Within r2SCAN, LiGaS2 in P212121 is found to have a volume of 21 Å³ per atom. In experiments on LiGaS2 (Pna21), the volume is 20.01 Å³/atom (diffraction).
TiCoH3 in Cmcm was studied in r2SCAN, where its volume equals 7 Å³ per atom.